H2CdTiO4 in Pm by MACE-MPA-0 (machine-learned potential) => bulk modulus 94 GPa
RuNi2Co3 in P3m1 by MACE-MPA-0 (machine-learned potential) => bulk modulus 205 GPa
WMoSe4 in P-6m2 by rev-vdW-DF2 => bulk modulus 50 GPa
perovskite Sc3AlN by r²SCAN => bulk modulus 116 GPa
TaNbC in P3m1 by SevenNet-l3i5 (machine-learned potential) => bulk modulus 236 GPa
InGa2N3 in P63mc by GFN1-xTB (tight binding) => bulk modulus 91 GPa
MgZnGa4O8 in F-43m by SevenNet-l3i5 (machine-learned potential) => bulk modulus 164 GPa
PbSiGe2 in Pmm2, on the lattice of SnSiGe2 by PBEsol => bulk modulus 69 GPa
Y3PbC in Pm-3m, on the lattice of La3PbC by PET-MAD-S 1.6 (machine-learned potential) => bulk modulus 40 GPa
delta-titanium mononitride by PBE => bulk modulus 279 GPa [experimental value: bulk modulus 318 GPa (rock-salt)]
TaNb5N6 in P-6m2 by SevenNet-0 (machine-learned potential) => bulk modulus 310 GPa
titanium in Fm-3m by PBE => bulk modulus 107 GPa [experimental value: Ti (phase not stated): bulk modulus 109 GPa (120 K)]
In4Te2SeS in P3m1 by PET-OMAD-S+D3(BJ) (machine-learned potential) => bulk modulus 34 GPa
CsTlI2 in P4/mmm by MACE-MPA-0 (machine-learned potential) => bulk modulus 12 GPa
IrCuAl2 in Cmmm by SevenNet-l3i5 (machine-learned potential) => bulk modulus 137 GPa
Zn2HfSnO6 in R3 by SevenNet-l3i5 (machine-learned potential) => bulk modulus 163 GPa
InGaP2 in R3m, on the lattice of InGaAs2 by r²SCAN => bulk modulus 44 GPa
NaCl-type tin(II) sulfide by PET-MAD-S 1.6 (machine-learned potential) => bulk modulus 56 GPa [experimental value: SnS (Pnma): bulk modulus 38.68 GPa (polycrystal, 97% dense, ultrasonic speeds)]
MgAg in P3m1 by EAM (force field) => bulk modulus 61 GPa [experimental value: MgAg (beta', Pm-3m): bulk modulus 64.8 GPa (single crystal, 350 K, from single-crystal elastic constants)]
L12 LaPd3 in Pm-3m by r²SCAN => bulk modulus 120 GPa
SrHfSb2Te2 in P4mm by PBE => bulk modulus 52 GPa
Heusler Co2MnGa in Fm-3m by PET-OMat-S (machine-learned potential) => bulk modulus 196 GPa
Mg4SnGe in P4/mmm by r²SCAN => bulk modulus 51 GPa
rock-salt gallium(III) arsenide in Fm-3m, on the lattice of AlAs by GFN1-xTB (tight binding) => bulk modulus 143 GPa [experimental value: unstrained GaAs (zincblende, F-43m): bulk modulus 75.5 GPa (300 K)]
rubidium iodide in Pm-3m, on the lattice of CsI by MS2 => bulk modulus 7 GPa [experimental value: unstrained RbI (Fm-3m): bulk modulus 11.1 GPa]
Sc3Zn in Pm-3m by PET-OMat-S (machine-learned potential) => bulk modulus 56 GPa
Cd2Bi2O7 in Fd-3m by MACE-MPA-0 (machine-learned potential) => bulk modulus 103 GPa
fcc nickel, started as fcc by r²SCAN => bulk modulus 226 GPa [experimental value: bulk modulus 186 GPa (isothermal)]
Ga2AlP2As in P3m1 by PBEsol => bulk modulus 80 GPa
In4P3As in Amm2 by GFN1-xTB (tight binding) => bulk modulus 64 GPa
diamond-structure metallic lead in Fd-3m by PBEsol => bulk modulus 31 GPa [experimental value: Pb (Fm-3m): bulk modulus 41 GPa (approximate)]
niobium dioxide in Pa-3 by r²SCAN => bulk modulus 272 GPa [experimental value: NbO2 (distorted rutile (alpha), I41/a): bulk modulus 230 GPa (powder, equation of state from x-ray diffraction)]